Simulation summary

SevenNet-l3i5 (machine-learned potential) predicts that ZrNbSe2Te2 (P2/m) has a volume of 28.3 Å³ per atom.
DFT-PBEsol predicts that B20 cobalt monosilicide (P213) (+0.5% equibiaxial strain in (001)) has a volume of 10.7 Å³ per atom.
PBE+U gives NiV3O6F2 (Amm2) a volume of 10.9 Å³ per atom.
r2SCAN+rVV10 gives PtO8ICl (R3) a volume of 14.3 Å³ per atom.
PET-OMat-S+D3(BJ) (machine-learned potential) predicts that SiO2 (I-4m2) (-0.75% biaxial strain in the (100) plane) has a volume of 21.0 Å³ per atom. Experimentally, unstrained SiO2 (P3121) has a volume of 12.58 Å³/atom (diffraction).
DFT-PBE gives InGaAl2O6 (R3) (-1.2% biaxial strain in the (0001) plane) a volume of 10.0 Å³ per atom.
DFT-PBE predicts that wurtzite GaSb (P63mc) (+3.6% biaxial strain in the (0001) plane) has a volume of 31.8 Å³ per atom.
SevenNet-l3i5 (machine-learned potential) predicts that manganese metagermanate ilmenite (P = 15 GPa) has a volume of 10.1 Å³ per atom. Measurements on MnGeO3 (Pbca) at ambient pressure find a volume of 12.20 Å³/atom (diffraction).
DFT-PBEsol gives In3GaAs4 (Cm) a volume of 26.8 Å³ per atom.
SevenNet-l3i5 (machine-learned potential) gives HfRh3 (Pm-3m) a volume of 15.4 Å³ per atom. When it is measured, the volume is 14.96 Å³/atom (diffraction).
PET-OMat-S (machine-learned potential) gives cesium hexaiodostannate(IV) double perovskite a volume of 48.7 Å³ per atom. In the lab, Cs2SnI6 (Fm-3m) shows a volume of 43.67 Å³/atom (293 K, diffraction).
revPBE predicts that 4H-silicon carbide (-2.4% equibiaxial strain in (0001)) has a volume of 10.2 Å³ per atom. Experiment gives unstrained SiC (51-layer polytype, R3m) a volume of 10.34 Å³/atom (diffraction).
SevenNet-0 (machine-learned potential) predicts that Pt3Ag5 (Pm) has a volume of 16.9 Å³ per atom.
WC gives YPtGa3 (I-4m2) a volume of 18.0 Å³ per atom.
PET-MAD-S 1.6 (machine-learned potential) gives TiZr2Ta5Si4 (Cmm2) (ε_[010] = -1%, uniaxial) a volume of 16.6 Å³ per atom.
DFT-PBE gives CoIrSi4 (P4/mmm) a volume of 14.2 Å³ per atom.
GFN1-xTB (tight binding) predicts that Sn7Si5 (P3m1) (-1% equibiaxial strain in (0001)) has a volume of 28.3 Å³ per atom.
GFN1-xTB (tight binding) gives In7AlN8 (Pm) a volume of 16.7 Å³ per atom.
rev-vdW-DF2 gives GeBi2Sb2Te7 (P3m1) a volume of 32.5 Å³ per atom.
PBE+D3(BJ) predicts that WMoTe4 (P21/m) has a volume of 24.5 Å³ per atom.
r2SCAN+SOC predicts that double perovskite Cs2NaYBr6 has a volume of 36.4 Å³ per atom. Experimentally, Cs2NaYBr6 (Fm-3m) has a volume of 36.12 Å³/atom (diffraction).
DFT-PBEsol gives Zn3InGaO6 (R3m) a volume of 11.8 Å³ per atom.
PET-OMat-S (machine-learned potential) gives Hg6STe5 (Cm) a volume of 35.2 Å³ per atom.
DFT (LDA) gives SnGe (I-4m2) (P = 6 GPa) a volume of 20.9 Å³ per atom.